Relaxed structures from a DFT study of Co on Zr's site in ZrO2 (P42/nmc)

They can include metastable forms and reference structures, such as a clean host or a free molecule. Learned potentials proposed many of the starting structures, and made any amorphous part.

A periodic cell (CoO96Zr47, charge +5, atomic moments summing to 3.7 μB), relaxed in r2SCAN with forces of up to 0.15 eV/Å left:
144
Lattice="0 -7.2017 10.4544 7.2017 -10.8025 0 7.2017 10.8025 0" pbc="T T T"
O 8.074 -6.218 0.158
O 4.47 -2.719 0.241
O 8.092 -2.689 0.206
O 8.102 0.895 0.226
O 11.761 0.877 0.236
O 8.079 4.44 0.241
O 4.482 4.501 0.216
O 8.128 8.006 0.211
O 4.569 -6.351 0.265
O 11.733 -2.698 0.255
O 4.433 0.863 0.322
O 0.947 0.869 0.455
Zr 8.01 -7.992 1.15
Zr 11.691 -4.512 1.237
Zr 4.561 -4.529 1.28
Zr 8.115 -4.449 1.27
Zr 0.949 -1.044 1.252
Zr 4.444 -0.971 1.311
Zr 8.085 -0.907 1.28
Zr 11.75 -0.912 1.311
Zr 4.573 2.708 1.267
Zr 8.133 2.665 1.3
Zr 11.724 2.658 1.311
Zr 8.05 6.223 1.322
O 9.752 -8.508 2.259
O 9.917 -4.43 2.345
O 9.902 -0.951 2.309
O 6.384 -8.34 2.372
O 6.355 -4.57 2.361
O 2.736 -4.517 2.364
O 6.247 -0.794 2.373
O 13.637 -0.703 2.416
O 6.359 2.708 2.358
O 9.912 2.702 2.365
O 6.221 6.156 2.358
O 2.67 -0.887 2.483
O 8.171 -6.405 2.801
O 0.858 -2.802 2.779
O 4.536 -2.739 2.821
O 8.062 -2.652 2.841
O 8.14 0.881 2.83
O 11.625 0.866 2.846
O 4.386 4.317 2.833
O 4.573 -6.405 2.875
O 11.789 -2.593 2.866
O 8.124 4.514 2.891
O 4.513 1.136 2.971
Co 2.874 1.239 3.615
Zr 2.702 -2.928 3.803
Zr 2.744 -6.393 3.89
Zr 6.353 -6.287 3.94
Zr 6.306 -2.678 3.916
Zr 9.924 -2.638 3.856
Zr 13.534 -2.635 3.93
Zr 6.423 0.885 3.917
Zr 9.876 0.909 3.927
Zr 6.289 4.507 3.913
Zr 6.109 -9.903 3.969
Zr 9.894 -6.18 3.954
O 8.326 -9.981 4.094
O 10.061 -8.061 4.881
O 13.651 -4.398 4.944
O 6.414 -8.115 4.992
O 2.655 -4.633 4.955
O 6.259 -4.468 4.959
O 9.874 -4.416 4.959
O 6.218 -0.895 5.018
O 9.896 -0.869 4.972
O 3.436 0.15 4.987
O 6.125 2.651 4.973
O 9.896 2.678 5.011
O 6.343 -11.703 5.073
O 11.751 -6.155 5.446
O 4.288 -2.688 5.434
O 1.19 -2.563 5.391
O 8.043 0.915 5.445
O 4.54 -9.887 5.456
O 8.241 -9.947 5.529
O 4.554 -6.333 5.491
O 8.135 -6.254 5.461
O 8.063 -2.657 5.468
O 11.702 -2.662 5.462
O 7.971 4.444 5.522
O 4.465 0.814 5.617
Zr 11.703 -7.894 6.516
Zr 0.901 -4.513 6.498
Zr 4.483 -4.536 6.527
Zr 8.099 -4.429 6.54
Zr 8.121 -0.882 6.528
Zr 11.664 -0.889 6.544
Zr 4.463 -8.087 6.585
Zr 8.062 -7.989 6.568
Zr 11.698 -4.401 6.561
Zr 8.086 2.697 6.597
Zr 7.982 -11.803 6.675
Zr 4.599 -1.085 6.697
O 9.895 -11.779 7.459
O 9.906 -8.13 7.526
O 2.681 -8.089 7.617
O 6.284 -8.093 7.604
O 9.901 -4.559 7.58
O 2.692 -4.463 7.565
O 6.295 -4.526 7.575
O 13.492 -4.497 7.564
O 9.883 -0.895 7.592
O 6.272 2.7 7.605
O 6.218 -11.746 7.666
O 6.384 -0.979 7.653
O 8.048 -13.495 8.037
O 8.071 -9.95 8.013
O 4.483 -9.896 8.079
O 8.093 -6.358 8.081
O 4.47 -6.3 8.126
O 11.701 -6.34 8.068
O 8.13 -2.774 8.096
O 4.535 -2.712 8.087
O 11.66 -2.72 8.088
O 4.521 0.777 8.112
O 8.093 0.905 8.07
O 0.901 -6.289 8.172
Zr 6.279 -9.889 9.144
Zr 9.906 -9.885 9.085
Zr 6.288 -6.332 9.147
Zr 9.893 -6.313 9.144
Zr 2.683 -2.701 9.097
Zr 6.251 -13.487 9.153
Zr 2.684 -9.965 9.151
Zr 2.694 -6.318 9.221
Zr 13.482 -6.349 9.154
Zr 6.343 -2.736 9.176
Zr 9.895 -2.744 9.171
Zr 6.302 0.87 9.153
O 9.911 -11.688 10.124
O 6.358 -15.316 10.187
O 6.261 -11.676 10.214
O 2.671 -8.154 10.234
O 6.272 -8.113 10.213
O 9.92 -8.113 10.158
O 13.566 -8.142 10.223
O 2.652 -4.463 10.193
O 6.226 -4.543 10.217
O 9.95 -4.534 10.223
O 9.931 -0.967 10.208
O 6.311 -0.931 10.226

A periodic cell (CoO96Zr47, charge +7), relaxed in r2SCAN:
144
Lattice="0 -7.2017 10.4544 7.2017 -10.8025 0 7.2017 10.8025 0" pbc="T T T"
O 11.745 -2.615 0.099
O 8.121 -6.16 0.167
O 4.482 -2.717 0.232
O 8.1 -2.624 0.17
O 8.071 0.945 0.202
O 11.806 0.955 0.228
O 4.487 4.592 0.18
O 8.104 8.024 0.191
O 4.567 -6.306 0.262
O 8.06 4.487 0.255
O 4.417 0.939 0.41
O 0.991 0.926 0.476
Zr 8.043 -7.932 1.173
Zr 11.748 -4.396 1.173
Zr 0.885 -1.02 1.199
Zr 4.577 2.852 1.221
Zr 4.539 -4.487 1.299
Zr 8.092 -4.369 1.259
Zr 4.534 -0.936 1.307
Zr 8.13 -0.859 1.25
Zr 11.797 -0.837 1.252
Zr 8.136 2.712 1.317
Zr 11.745 2.716 1.328
Zr 8.077 6.263 1.332
O 9.974 -4.373 2.347
O 9.949 -0.898 2.254
O 6.243 6.163 2.34
O 6.42 -8.281 2.412
O 2.729 -4.545 2.404
O 6.338 -4.453 2.369
O 2.594 -0.858 2.411
O 6.376 -0.891 2.388
O 13.644 -0.634 2.408
O 6.284 2.611 2.392
O 9.934 2.764 2.369
O 9.818 -8.657 2.617
O 8.215 -6.335 2.755
O 0.874 -2.77 2.81
O 4.477 -2.658 2.842
O 11.847 -2.557 2.77
O 8.186 0.926 2.803
O 11.644 0.921 2.841
O 4.378 4.346 2.806
O 4.611 -6.367 2.891
O 8.129 -2.657 2.853
O 8.085 4.458 2.924
O 4.531 0.515 3.023
Co 2.944 0.402 3.691
Zr 9.996 -2.495 3.769
Zr 2.765 -6.321 3.878
Zr 6.412 -6.299 3.925
Zr 9.913 -5.847 3.902
Zr 2.695 -2.844 3.904
Zr 6.298 -2.665 3.93
Zr 6.45 0.951 3.873
Zr 9.897 0.988 3.933
Zr 6.255 4.51 3.914
Zr 6.127 -9.867 3.959
O 9.708 -8.081 3.981
Zr 13.55 -2.642 3.978
O 8.384 -10.12 4.146
O 10.551 -8.899 4.792
O 6.464 -4.542 4.938
O 13.482 -4.456 4.949
O 3.122 -0.864 4.86
O 6.476 -8.084 5.026
O 2.626 -4.6 5.022
O 9.809 -4.162 4.999
O 9.906 -0.822 4.966
O 5.934 -0.691 5.019
O 6.019 2.616 5.029
O 9.872 2.742 5.028
O 6.37 -11.638 5.064
O 4.543 -9.827 5.445
O 8.36 -6.281 5.439
O 11.493 -6.189 5.421
O 1.018 -2.644 5.443
O 11.771 -2.601 5.44
O 8.043 0.942 5.417
O 8.326 -9.913 5.541
O 4.567 -6.307 5.509
O 4.511 -2.84 5.461
O 7.82 -2.511 5.507
O 7.873 4.462 5.561
Zr 8.066 -4.371 6.503
Zr 11.687 -4.369 6.539
Zr 11.672 -0.844 6.543
Zr 4.429 -8.053 6.605
Zr 7.965 -7.947 6.637
Zr 11.77 -7.882 6.639
Zr 4.459 -4.561 6.609
Zr 0.887 -4.525 6.568
Zr 4.537 -1.089 6.622
Zr 8.12 -0.815 6.575
Zr 8.12 2.716 6.59
Zr 7.989 -11.792 6.66
O 9.874 -8.028 7.429
O 9.869 -11.717 7.524
O 2.672 -8.039 7.642
O 6.283 -4.466 7.601
O 9.892 -4.536 7.574
O 13.465 -4.471 7.595
O 6.339 -0.904 7.636
O 9.89 -0.85 7.595
O 6.233 -11.691 7.666
O 6.219 -8.024 7.665
O 2.68 -4.399 7.655
O 6.337 2.791 7.662
O 4.511 0.941 7.787
O 8.049 -9.847 7.994
O 8.046 -13.454 8.065
O 4.476 -9.867 8.072
O 8.036 -6.295 8.065
O 11.72 -6.309 8.07
O 8.137 -2.717 8.083
O 11.66 -2.682 8.069
O 4.51 -2.634 8.073
O 8.096 0.941 8.059
O 0.925 -6.193 8.209
O 4.442 -6.236 8.191
Zr 9.899 -9.828 9.008
Zr 9.857 -6.234 9.092
Zr 6.337 -2.668 9.135
Zr 2.67 -2.63 9.137
Zr 6.281 0.911 9.076
Zr 6.25 -13.436 9.155
Zr 2.696 -9.94 9.169
Zr 6.258 -9.853 9.159
Zr 6.266 -6.261 9.187
Zr 13.502 -6.264 9.171
Zr 9.9 -2.71 9.172
Zr 2.68 -6.273 9.304
O 9.932 -11.586 10.125
O 9.933 -8.049 10.077
O 6.42 -15.244 10.235
O 6.3 -11.642 10.23
O 2.688 -8.132 10.247
O 6.216 -8.062 10.248
O 13.584 -8.094 10.217
O 6.2 -4.458 10.24
O 9.923 -4.494 10.233
O 6.289 -0.862 10.187
O 9.921 -0.935 10.225
O 2.691 -4.399 10.36

A periodic cell (CoO96Zr47, charge +6, atomic moments summing to 1 μB), relaxed in r2SCAN with forces of up to 0.14 eV/Å left:
144
Lattice="0 -7.2017 10.4544 7.2017 -10.8025 0 7.2017 10.8025 0" pbc="T T T"
O 8.065 -6.192 0.163
O 8.077 -2.68 0.205
O 11.746 -2.7 0.231
O 8.119 0.897 0.23
O 11.764 0.884 0.239
O 4.478 4.507 0.241
O 8.113 8.028 0.229
O 4.535 -6.318 0.27
O 4.477 -2.672 0.276
O 4.445 0.914 0.282
O 8.11 4.467 0.26
O 0.875 0.9 0.382
Zr 8.006 -7.973 1.142
Zr 11.721 -4.504 1.248
Zr 0.899 -0.99 1.233
Zr 4.532 -4.493 1.265
Zr 8.082 -4.426 1.29
Zr 4.474 -0.878 1.34
Zr 8.096 -0.904 1.274
Zr 11.743 -0.909 1.292
Zr 4.589 2.733 1.291
Zr 8.144 2.672 1.302
Zr 11.738 2.669 1.31
Zr 8.078 6.247 1.34
O 2.576 2.357 2.179
O 9.92 -4.473 2.347
O 9.908 -0.953 2.299
O 6.396 -8.347 2.396
O 2.754 -4.536 2.413
O 6.29 -4.449 2.379
O 6.29 -0.826 2.391
O 13.611 -0.7 2.42
O 6.374 2.708 2.387
O 9.92 2.712 2.367
O 6.271 6.23 2.387
O 2.603 -0.442 2.462
O 8.127 -6.357 2.792
O 0.942 -2.7 2.801
O 8.15 0.887 2.829
O 11.618 0.877 2.847
O 4.439 4.368 2.842
O 4.598 -6.424 2.878
O 8.08 -2.671 2.858
O 4.426 -2.563 2.875
O 11.788 -2.61 2.855
O 4.545 1.074 2.909
O 8.125 4.513 2.909
Co 2.849 1.206 3.486
Zr 9.937 -2.641 3.849
Zr 2.763 -6.427 3.877
Zr 9.896 -6.153 3.905
Zr 2.694 -2.998 3.918
Zr 6.293 -2.695 3.917
Zr 13.548 -2.663 3.928
Zr 6.427 0.878 3.894
Zr 9.879 0.892 3.934
Zr 6.303 4.484 3.935
Zr 6.098 -9.913 3.968
Zr 6.354 -6.331 3.959
O 8.297 -9.87 4.063
O 10.216 -8.224 4.622
O 3.311 0.063 4.897
O 2.628 -4.691 5
O 6.308 -4.52 4.967
O 9.862 -4.406 4.951
O 13.618 -4.427 4.967
O 6.153 -0.871 5.047
O 9.885 -0.892 4.977
O 6.067 2.59 5.001
O 9.891 2.662 5.023
O 6.378 -11.706 5.069
O 6.382 -8.129 5.051
O 1.173 -2.601 5.426
O 8.046 0.897 5.445
O 4.525 -9.912 5.461
O 8.293 -9.918 5.495
O 4.543 -6.357 5.495
O 8.236 -6.335 5.45
O 11.67 -6.212 5.455
O 4.32 -2.757 5.474
O 8.004 -2.66 5.48
O 11.721 -2.673 5.457
O 7.912 4.405 5.536
O 4.257 0.66 5.608
Zr 0.881 -4.558 6.542
Zr 8.104 -4.461 6.529
Zr 11.697 -4.43 6.549
Zr 8.128 -0.894 6.536
Zr 4.45 -8.114 6.591
Zr 7.995 -8.019 6.629
Zr 11.753 -7.945 6.565
Zr 4.49 -4.596 6.575
Zr 11.66 -0.916 6.559
Zr 8.103 2.667 6.602
Zr 7.977 -11.801 6.673
Zr 4.636 -1.158 6.742
O 9.901 -8.17 7.419
O 9.907 -11.773 7.456
O 2.679 -8.091 7.645
O 6.308 -4.551 7.593
O 9.909 -4.597 7.571
O 13.474 -4.521 7.591
O 2.689 -4.45 7.58
O 9.88 -0.91 7.603
O 6.311 2.709 7.638
O 6.216 -11.734 7.671
O 6.242 -8.094 7.665
O 6.404 -1.001 7.695
O 8.037 -13.488 8.046
O 8.058 -9.936 8.011
O 4.471 -9.905 8.097
O 8.082 -6.383 8.089
O 11.707 -6.387 8.079
O 4.459 -6.283 8.122
O 8.146 -2.813 8.103
O 4.548 -2.736 8.132
O 11.659 -2.725 8.081
O 4.553 0.816 8.051
O 8.1 0.898 8.082
O 0.909 -6.258 8.152
Zr 9.921 -9.897 9.055
Zr 9.896 -6.293 9.135
Zr 2.671 -2.685 9.112
Zr 6.244 -13.467 9.154
Zr 2.685 -9.931 9.174
Zr 6.261 -9.872 9.177
Zr 2.687 -6.295 9.225
Zr 6.273 -6.308 9.17
Zr 13.501 -6.324 9.172
Zr 6.375 -2.733 9.197
Zr 9.904 -2.721 9.182
Zr 6.314 0.867 9.171
O 9.917 -11.667 10.124
O 9.933 -8.123 10.111
O 6.32 -15.281 10.206
O 6.245 -11.668 10.227
O 13.568 -8.141 10.236
O 9.955 -4.528 10.218
O 2.619 -4.448 10.182
O 9.931 -0.931 10.226
O 2.666 -8.13 10.276
O 6.254 -8.086 10.253
O 6.268 -4.524 10.251
O 6.319 -0.934 10.25

A periodic cell (CoO96Zr47, charge -5), relaxed in r2SCAN:
144
Lattice="0 -7.2017 10.4544 7.2017 -10.8025 0 7.2017 10.8025 0" pbc="T T T"
O 4.534 0.824 0.128
O 8.105 -6.352 0.247
O 0.935 0.932 0.184
O 4.506 -6.263 0.279
O 4.528 -2.686 0.256
O 8.168 -2.696 0.296
O 11.701 -2.698 0.291
O 8.144 0.908 0.279
O 11.68 0.902 0.295
O 4.579 4.506 0.269
O 8.093 4.506 0.271
O 8.091 8.119 0.262
Zr 4.567 2.585 1.212
Zr 4.492 -4.467 1.315
Zr 8.105 -4.545 1.282
Zr 11.683 -4.528 1.347
Zr 0.91 -0.85 1.283
Zr 4.466 -0.867 1.336
Zr 8.105 -0.905 1.326
Zr 11.685 -0.891 1.328
Zr 8.11 2.706 1.31
Zr 11.701 2.71 1.315
Zr 8.106 6.322 1.304
Zr 8.165 -8.14 1.438
O 10.048 -7.74 2.134
O 6.293 -7.989 2.334
O 2.702 -4.517 2.292
O 6.285 -4.398 2.286
O 9.887 -4.42 2.335
O 2.69 -1.064 2.261
O 6.294 -0.971 2.301
O 13.494 -0.965 2.289
O 9.903 -0.815 2.342
O 9.886 2.749 2.315
O 6.306 2.839 2.3
O 6.314 6.39 2.305
O 8.03 -9.972 2.715
O 4.588 0.929 2.67
O 8.063 -6.092 2.831
O 4.496 -6.251 2.888
O 0.897 -2.705 2.906
O 4.477 -2.695 2.915
O 8.116 -2.654 2.904
O 11.656 -2.697 2.899
O 8.05 0.935 2.883
O 11.704 0.975 2.891
O 8.101 4.583 2.879
O 4.526 4.715 2.96
Zr 6.366 -9.873 3.924
Co 8.883 -8.907 3.936
Zr 6.328 -6.358 3.9
Zr 9.855 -6.442 3.862
Zr 2.705 -6.208 3.917
Zr 6.301 -2.709 3.9
Zr 13.489 -2.682 3.884
Zr 2.684 -2.493 3.943
Zr 6.188 0.912 3.868
Zr 9.888 0.89 3.936
Zr 6.303 4.529 3.913
Zr 9.886 -2.808 3.955
O 5.939 -11.724 4.832
O 5.964 -8.093 4.941
O 6.211 -4.524 4.901
O 13.473 -4.472 4.95
O 2.636 -4.362 4.917
O 9.816 -0.961 4.914
O 6.4 -0.89 4.888
O 6.427 2.719 4.882
O 9.828 2.755 4.893
O 9.806 -4.61 4.978
O 9.97 -8.056 5.138
O 2.668 -0.923 5.177
O 7.927 -13.432 5.498
O 7.915 -6.344 5.482
O 11.805 -6.334 5.543
O 4.327 -6.239 5.503
O 8.054 -2.764 5.515
O 11.55 -2.781 5.533
O 4.58 -2.643 5.5
O 8.186 0.897 5.532
O 8.114 4.568 5.485
O 4.252 -9.91 5.563
O 4.755 0.917 5.562
O 7.64 -10.064 5.679
Zr 8.13 -8.2 6.408
Zr 4.478 -8.076 6.5
Zr 8.113 -4.564 6.521
Zr 4.505 -4.453 6.49
Zr 11.699 -4.55 6.536
Zr 0.892 -4.448 6.486
Zr 8.094 -0.917 6.489
Zr 11.697 -0.924 6.484
Zr 4.47 -0.841 6.506
Zr 8.084 2.721 6.46
Zr 8.205 -11.732 6.638
Zr 11.65 -8.132 6.566
O 6.265 -11.789 7.542
O 2.658 -8.104 7.55
O 6.3 -8.111 7.542
O 2.685 -4.499 7.517
O 6.289 -4.529 7.524
O 6.294 -0.941 7.545
O 6.314 2.701 7.539
O 9.87 -8.18 7.648
O 9.9 -4.53 7.568
O 13.504 -4.489 7.563
O 9.886 -0.932 7.553
O 9.971 -11.691 7.71
O 4.499 -6.327 8.045
O 8.134 -13.499 8.115
O 4.498 -9.909 8.115
O 0.881 -6.282 8.06
O 8.121 -6.28 8.104
O 11.687 -6.325 8.138
O 4.498 -2.762 8.119
O 8.099 -2.741 8.119
O 11.685 -2.745 8.137
O 4.51 0.913 8.142
O 8.092 0.868 8.111
O 8.117 -9.994 8.167
Zr 6.295 -13.507 9.142
Zr 2.689 -9.9 9.117
Zr 6.296 -9.899 9.125
Zr 2.684 -6.321 9.073
Zr 6.295 -6.349 9.072
Zr 13.517 -6.284 9.131
Zr 6.292 -2.695 9.14
Zr 9.892 -2.687 9.134
Zr 6.315 0.91 9.144
Zr 9.91 -9.91 9.21
Zr 9.883 -6.304 9.173
Zr 2.725 -2.726 9.187
O 6.352 -11.7 10.148
O 2.687 -8.1 10.14
O 6.4 -8.116 10.141
O 2.807 -4.547 10.107
O 6.316 -4.543 10.129
O 6.326 -0.89 10.149
O 6.215 -15.313 10.162
O 9.919 -11.744 10.243
O 9.925 -8.095 10.212
O 13.5 -8.079 10.151
O 9.915 -4.485 10.172
O 9.886 -0.882 10.154

A periodic cell (CoO96Zr47, charge -4, atomic moments summing to 1.2 μB), relaxed in r2SCAN:
144
Lattice="0 -7.2017 10.4544 7.2017 -10.8025 0 7.2017 10.8025 0" pbc="T T T"
O 0.927 0.884 0.164
O 4.505 0.856 0.171
O 8.093 8.066 0.248
O 8.092 -6.359 0.265
O 4.532 -6.297 0.272
O 4.54 -2.699 0.261
O 8.143 -2.707 0.281
O 11.679 -2.732 0.287
O 8.149 0.899 0.271
O 11.691 0.881 0.279
O 4.52 4.464 0.285
O 8.109 4.494 0.264
Zr 8.098 -8.182 1.348
Zr 11.687 -4.55 1.331
Zr 4.495 -4.485 1.305
Zr 8.111 -4.545 1.3
Zr 0.908 -0.897 1.276
Zr 4.477 -0.869 1.335
Zr 8.113 -0.911 1.322
Zr 11.69 -0.925 1.319
Zr 4.503 2.597 1.306
Zr 8.108 2.699 1.314
Zr 11.697 2.69 1.299
Zr 8.104 6.294 1.317
O 6.288 -8.038 2.338
O 9.913 -7.974 2.29
O 2.708 -4.566 2.294
O 6.288 -4.458 2.3
O 9.9 -4.485 2.34
O 2.693 -1.107 2.252
O 13.488 -1.101 2.254
O 6.307 -1.005 2.308
O 9.906 -0.884 2.349
O 9.907 2.674 2.313
O 6.308 2.78 2.305
O 6.301 6.281 2.319
O 7.969 -10.062 2.677
O 4.596 0.889 2.712
O 8.072 -6.154 2.848
O 4.501 -6.286 2.887
O 0.908 -2.779 2.909
O 11.672 -2.752 2.899
O 4.495 -2.736 2.918
O 8.129 -2.715 2.893
O 8.077 0.894 2.878
O 11.731 0.894 2.869
O 4.495 4.539 2.925
O 8.118 4.512 2.878
Zr 6.35 -9.831 3.919
Co 8.99 -9.026 3.918
Zr 9.848 -6.419 3.909
Zr 6.315 -6.308 3.894
Zr 2.708 -6.207 3.927
Zr 9.904 -2.778 3.943
Zr 6.309 -2.704 3.902
Zr 13.499 -2.673 3.894
Zr 2.694 -2.515 3.937
Zr 6.214 0.907 3.878
Zr 9.906 0.894 3.926
Zr 6.297 4.519 3.906
O 6.118 -11.683 4.859
O 6.289 -4.516 4.933
O 13.532 -4.484 4.941
O 2.686 -4.375 4.935
O 6.445 -0.902 4.897
O 9.902 -0.945 4.921
O 6.47 2.712 4.886
O 9.893 2.745 4.896
O 6.074 -8.056 4.954
O 9.903 -4.584 4.978
O 2.718 -0.928 5.147
O 10.056 -8.042 5.162
O 4.373 -9.891 5.526
O 7.891 -9.923 5.546
O 8.031 -6.317 5.476
O 11.876 -6.314 5.538
O 4.393 -6.232 5.504
O 4.628 -2.652 5.508
O 8.134 -2.745 5.513
O 11.671 -2.743 5.512
O 0.792 -2.629 5.503
O 8.238 0.897 5.525
O 8.171 4.564 5.483
O 4.805 0.912 5.579
Zr 4.514 -8.069 6.503
Zr 8.177 -8.117 6.487
Zr 4.526 -4.451 6.508
Zr 8.138 -4.528 6.529
Zr 11.735 -4.531 6.523
Zr 0.921 -4.448 6.493
Zr 8.118 -0.903 6.499
Zr 11.738 -0.904 6.487
Zr 4.488 -0.847 6.51
Zr 8.121 2.725 6.462
Zr 8.22 -11.677 6.568
Zr 11.694 -8.123 6.562
O 6.319 -11.701 7.518
O 2.698 -8.08 7.543
O 6.337 -8.085 7.537
O 2.719 -4.481 7.544
O 6.323 -4.5 7.545
O 9.924 -0.906 7.549
O 6.356 2.729 7.544
O 9.934 -4.491 7.565
O 13.533 -4.468 7.563
O 6.324 -0.918 7.552
O 9.966 -11.663 7.677
O 9.914 -8.127 7.667
O 8.15 -13.479 8.114
O 4.525 -9.878 8.11
O 8.138 -9.93 8.129
O 0.916 -6.259 8.056
O 4.527 -6.306 8.07
O 8.143 -6.276 8.099
O 11.716 -6.297 8.126
O 4.516 -2.73 8.128
O 8.124 -2.717 8.119
O 11.73 -2.697 8.123
O 4.527 0.933 8.145
O 8.119 0.885 8.103
Zr 6.334 -13.527 9.144
Zr 2.72 -9.917 9.118
Zr 6.323 -9.906 9.129
Zr 2.71 -6.326 9.093
Zr 6.322 -6.332 9.101
Zr 13.549 -6.323 9.11
Zr 6.32 -2.72 9.144
Zr 9.932 -2.701 9.128
Zr 6.341 0.874 9.14
Zr 9.927 -9.921 9.201
Zr 9.924 -6.322 9.177
Zr 2.736 -2.742 9.185
O 6.351 -11.711 10.141
O 2.693 -8.117 10.136
O 6.374 -8.102 10.149
O 13.502 -8.111 10.137
O 6.277 -15.337 10.169
O 9.897 -11.75 10.226
O 9.916 -8.109 10.22
O 2.742 -4.545 10.163
O 6.325 -4.537 10.153
O 9.937 -4.493 10.167
O 6.292 -0.917 10.162
O 9.928 -0.9 10.154

A periodic cell (CoO40Zr19, charge +2, atomic moments summing to 2.8 μB), relaxed in r2SCAN with forces of up to 0.18 eV/Å left:
60
Lattice="3.6008 7.2017 -5.2272 3.6008 7.2017 5.2272 7.2017 -3.6008 -5.2272" pbc="T T T"
O 9.995 2.891 -8.131
O 8.068 4.477 -7.637
Zr 6.31 4.465 -6.554
Zr 9.945 4.48 -6.561
O 6.305 6.279 -5.589
O 6.203 2.677 -5.467
O 9.996 2.704 -5.488
O 13.432 9.97 -5.501
O 9.934 6.267 -5.433
O 8.138 4.43 -5.067
O 4.389 4.492 -5.064
O 8.1 0.925 -5.04
O 11.729 8.132 -4.972
O 8.097 8.095 -4.795
Zr 8.114 6.195 -4.007
Zr 4.556 6.263 -3.981
Zr 8.134 9.996 -4.005
Zr 11.727 9.966 -3.97
Zr 8.184 -0.859 -3.908
Zr 4.522 2.74 -3.926
Zr 8.142 2.688 -3.891
Zr 11.68 6.379 -3.893
O 6.345 6.017 -3.049
O 6.365 10.234 -3.02
O 2.71 2.648 -2.931
O 9.938 2.604 -2.897
O 6.32 2.807 -2.889
O 9.852 9.731 -2.85
O 6.393 -1.054 -2.826
O 9.809 6.586 -2.819
O 4.471 4.486 -2.453
O 8.043 0.941 -2.385
O 8.233 4.482 -2.425
O 11.829 8.177 -2.393
O 8.213 11.767 -2.44
O 4.598 0.88 -2.292
O 4.788 8.176 -2.138
O 7.47 8.155 -1.925
Zr 2.695 0.906 -1.375
Zr 6.349 4.518 -1.44
Zr 6.336 11.742 -1.421
Zr 2.794 4.515 -1.313
Zr 10.098 8.134 -1.311
Zr 6.356 0.897 -1.216
Zr 9.901 4.572 -1.222
Co 6.113 8.137 -0.873
O 6.073 6.395 -0.479
O 6.152 9.89 -0.384
O 2.752 2.714 -0.33
O 6.347 2.712 -0.266
O 9.857 6.386 -0.187
O 4.596 4.521 0.151
O 7.99 4.606 0.208
O 0.932 0.927 0.336
O 4.604 8.144 0.332
O 7.797 8.096 0.361
Zr 4.529 6.27 1.278
Zr 8.196 6.31 1.384
O 6.326 6.429 2.253
O 4.421 8.207 2.91

A periodic cell (CoO40Zr19, charge +2, atomic moments summing to 2.8 μB), relaxed in r2SCAN with forces of up to 0.18 eV/Å left:
60
Lattice="3.6008 7.2017 -5.2272 3.6008 7.2017 5.2272 7.2017 -3.6008 -5.2272" pbc="T T T"
O 9.972 2.853 -8.079
O 8.039 4.442 -7.61
Zr 6.3 4.446 -6.527
Zr 9.863 4.485 -6.504
O 6.3 6.247 -5.582
O 6.345 2.745 -5.398
O 9.958 2.682 -5.442
O 9.922 6.304 -5.41
O 13.459 9.926 -5.441
O 8.067 0.909 -4.987
O 4.373 4.414 -5.046
O 8.197 4.469 -5.019
O 11.741 8.122 -4.944
O 8.04 8.105 -4.79
Zr 4.513 6.194 -3.971
Zr 8.089 6.218 -3.975
Zr 8.123 9.996 -3.989
Zr 8.165 -0.901 -3.929
Zr 4.555 2.671 -3.877
Zr 8.124 2.701 -3.871
Zr 11.685 9.937 -3.906
Zr 11.636 6.389 -3.842
O 2.708 2.58 -2.974
O 6.314 5.997 -3.018
O 6.353 10.219 -3.004
O 6.384 -1.097 -2.812
O 9.926 2.613 -2.838
O 6.322 2.784 -2.808
O 9.76 6.614 -2.783
O 9.797 9.695 -2.782
O 8.041 0.923 -2.356
O 4.457 4.46 -2.417
O 8.205 4.475 -2.388
O 11.801 8.135 -2.356
O 8.204 11.784 -2.421
O 4.594 0.871 -2.263
O 4.709 8.144 -2.165
O 7.309 8.131 -1.952
Zr 6.33 4.527 -1.389
Zr 6.324 11.71 -1.394
Zr 2.687 0.899 -1.346
Zr 2.762 4.535 -1.302
Zr 6.355 0.919 -1.198
Zr 9.892 4.484 -1.226
Zr 10.034 8.105 -1.173
Co 5.956 8.133 -0.93
O 6.12 6.433 -0.416
O 6.147 9.82 -0.378
O 2.716 2.726 -0.335
O 6.341 2.705 -0.2
O 9.986 6.255 -0.185
O 4.6 4.532 0.179
O 7.992 4.585 0.238
O 4.51 8.14 0.306
O 8.294 8.084 0.316
O 1.001 0.86 0.367
Zr 4.516 6.277 1.314
Zr 8.218 6.318 1.372
O 6.339 6.468 2.232
O 4.409 8.189 2.91
